DFT results

Q: What does HSE06 give for Cs4Hf2OF12 in P1?
A: The theoretical Eg^dir is 6.16 eV.

Q: What does r2SCAN+rVV10 give for tetragonal Cu2CdGeTe4 in I-42m?
A: The total magnetic moment per atom is 0.00 μB/atom.

Q: What does an independent-particle absorption spectrum (r2SCAN, shifted to HSE06's gap) give for CdI2-type SiS2 in P-3m1 (gap: HSE06, wavelength: 589, thickness: 500)?
A: The theoretical optical absorption edge minus bandgap is 0.96 eV, the index of refraction n for 589 nm light is 2.74 and the refractive-index anisotropy at 589 nm is 0.249.

Q: What does r²SCAN give for rhombohedral ordered Hf0.5Zr0.5N in R-3m?
A: The electrical resistivity due to phonon scattering at 300 K in the direction of highest conductivity, calculated with r²SCAN is 17.51 uOhm cm, the ratio of the largest to the smallest principal resistivity calculated with r2SCAN is 1.22, the phonon contribution to the resistivity at 77 K (Ziman formula, r2SCAN meta-GGA) is 2.22 uOhm cm, the temperature coefficient of the phonon-limited resistivity at 300 K in r2SCAN is 0.410 % per K, the electron transport lifetime τtr at 300 K (Drude model, r2SCAN) is 4.2 fs and the intraband plasma energy at the r2SCAN level is 7.88 eV.

Task: estimate the r2SCAN+rVV10 result for Mg2InB2 in R-3m.
Answer: bulk modulus B 92 GPa

Task: estimate the r2SCAN+rVV10 result for Hg2In2Se5 in C2.
Answer: total magnetic moment per atom 0.00 μB/atom

Task: estimate the r²SCAN result for cubic WSI in F-43m.
Answer: ρ 8.00 g/cm^3, energy relative to competing phases 76 meV/atom and cohesive energy Ec 4.57 eV per atom

Q: What does r²SCAN give for Na2Zn17 in R-3m?
A: The principal plasma energy ratio ħω_p,mid/ħω_p,max is 1, the total solar absorptance of a smooth, flat surface is 20 %, the daylight transmittance at a film thickness of 10 nm is 15 %, the −ε1/ε2 at 633 nm is 0.98, the reflectance (633 nm) is 77 % and the reflectance difference between polarizations at 633 nm is 4 points.

Task: estimate the r²SCAN result for Li2Zr3N4 in P63/mmc.
Answer: bulk modulus B 184 GPa

Q: What does r²SCAN give for rhombohedral ordered La2Sn1.5Ge0.5O7 in R-3m?
A: The formation energy from the elements is -2.78 eV per atom.

Task: estimate the r²SCAN result for TiNb3 in R-3m.
Answer: elastic shear modulus 35 GPa and Young's modulus E 99 GPa
Experimentally, Ti0.25Nb0.75 (alloy, Im-3m) has a Young's modulus of 104 GPa (298 K, dynamic impact).

Q: What does r²SCAN give for tetragonal praseodymium nickel silicide PrNiSi in I41md?
A: The bulk modulus B is 103 GPa.

Q: What does r2SCAN+rVV10 give for tetragonal rubidium copper titanium selenide Rb2Cu2TiSe4 in P42/mcm?
A: The average volume per atom is 25.1 Å^3/atom.

Task: estimate the r²SCAN result for Ni5Al6O14 in P-1.
Answer: formation energy from the elements -2.41 eV per atom

Task: estimate the r2SCAN, with a whole hole result for berlinite (AlPO4) in P3121 (element: O, hole: whole).
Answer: first-inflection energy of the oxygen K absorption edge with a full 1s core hole 537.3 eV, O K-edge first-peak energy with a full core hole 537.9 eV, X-ray absorption cross section at the first maximum of the oxygen K edge in the full-core-hole approximation 2.235 Mb and O K-edge XANES main peak position with a full core hole 537.9 eV

Q: What does Boltzmann equation in r2SCAN+U, with Pt's mass set to 106.4 give for orthorhombic copper platinum oxide CuPtO2 in Pmna (temperature: 300, mass of: Pt, mass: 106.4) (remark: without scattering by spins)?
A: The κ_lat,b(300 K) from r²SCAN+U BTE calculations with the mass of one atomic species changed is 44.34 W/(m K) and the phonon thermal conductivity in the c direction at 300 K from the BTE with r2SCAN+U force constants and an artificial mass for one element is 52.23 W/(m K).

Q: What does r²SCAN give for orthorhombic cadmium phosphide CdP2(011) in Pna21 (remark: may be polar)?
A: The surface energy is 0.67 J/m2.

Task: estimate the r2SCAN, for one domain at 0 K result for 10H-SiC in P3m1.
Answer: absolute value of the piezoelectric charge constant d33 along the c axis 0.1 pC/N

Task: estimate the r2SCAN+rVV10 result for monoclinic AgGaSi2P4 in Pc.
Answer: average volume per atom 19.4 Å^3/atom

Task: estimate the PBEsol result for tetragonal cobalt nickel silicide CoNiSi4(100) in P4/mmm (ISPIN = 1).
Answer: surface energy 1.80 J/m2

Task: estimate the r²SCAN result for cubic Sc8O7N in Fm-3m.
Answer: total magnetic moment per atom 0.00 μB/atom

Task: estimate the r²SCAN result for CaHo2Te3 in P-3m1.
Answer: average volume per atom 29.6 Å^3/atom

Q: What does r²SCAN give for YIr(BO3)2 in R-3?
A: The ρ is 6.28 g/cm^3, the energy relative to competing phases is 90 meV/atom and the cohesive energy Ec is 6.52 eV per atom.

Q: What does Boltzmann equation in PET-MAD, on a structure that the potential relaxed and DFT didn't give for Be5Se4S in I-4m2 (temperature: 300)?
A: The fractional contribution of the wave-like channel to κph at T = 300 K from the BTE using a machine-learning potential (MLP) is 0.26 %, the relative weight of the four-phonon channel in the scattering of phonons that carry heat, from MLIP-based Boltzmann transport at 300 K is 5.7 %, the MLIP-BTE mean free path Λ50 at 50% thermal conductivity accumulation at 300 K is 157.6 nm, the a-axis lattice thermal conductivity at 300 K (BTE, machine-learned potential) is 75.68 W/(m K), the κL along b at 300 K (BTE, MLIP) is 75.68 W/(m K) and the c-axis κ_lat at 300 K from Boltzmann transport with a machine-learned force field is 46.33 W/(m K).

Task: estimate the r²SCAN result for monoclinic zirconium tungsten oxide ZrW2O8(20-1) in C2/c (remark: perhaps lowered by a distortion).
Answer: surface energy 0.78 J/m2

Task: estimate the PBEsol result for orthorhombic CsPt9CuSiAs2 in Amm2.
Answer: 300 K nanowire resistivity for a square cross section 8 nm on a side 37.4 uOhm cm

Q: What does HSE06 give for tetragonal copper nickel oxide CuNiO2 in I41/amd?
A: The ν of the strongest IR band at the HSE06 level is 410 1/cm, the IR intensity of the strongest mode (HSE06) is 1483 km/mol per formula unit, the volume-normalized sum of all IR mode intensities calculated with HSE06 is 63.33 km/mol per Å³, the relative contribution of the most intense peak to the total infrared intensity at the HSE06 level is 62 % and the HSE06 maximum zone-center phonon frequency without the non-analytical term correction is 536 1/cm.

Task: estimate the r²SCAN result for orthorhombic ordered Sn0.5Ge0.5O2 in Cmmm (temperature: 300, grain: 20).
Answer: κL along the highest-κ direction at 300 K (r2SCAN, BTE) 38.97 W/(m K), isotopically pure average lattice thermal conductivity at 300 K (r2SCAN, BTE) 34.72 W/(m K), fractional four-phonon contribution to the inverse lifetime of heat-carrying phonons at 300 K from Boltzmann transport theory at the r2SCAN level 3.5 %, Λ50 at 300 K (phonon BTE, r2SCAN) 68.1 nm, r2SCAN phonon thermal conductivity in the a direction at 300 K from Boltzmann transport theory 34.66 W/(m K) and b-axis lattice thermal conductivity at 300 K from the Boltzmann transport equation with r2SCAN 26.58 W/(m K)

Task: estimate the G0W0 with spin-orbit coupling result for tetragonal lithium aluminum selenide LiAlSe2 in P-4m2.
Answer: theoretical VBM–CBM gap 4.15 eV
In the lab, LiAlSe2 (Pna21) shows a band gap of 3.6 eV (powder, optical band gap).

Q: What does r2SCAN+rVV10 give for orthorhombic Ga5AsN6(010) in Cmc21?
A: The surface energy is 0.19 J/m2.

Task: estimate the r²SCAN result for hafnon (HfSiO4).
Answer: low-frequency dielectric constant 11.6
Experiment gives it a static permittivity of 9.71 (powder, LCR meter at 1 MHz).

Q: What does r²SCAN give for monoclinic Ba2LaPN4 in P21/m?
A: The average volume per atom is 18.9 Å^3/atom.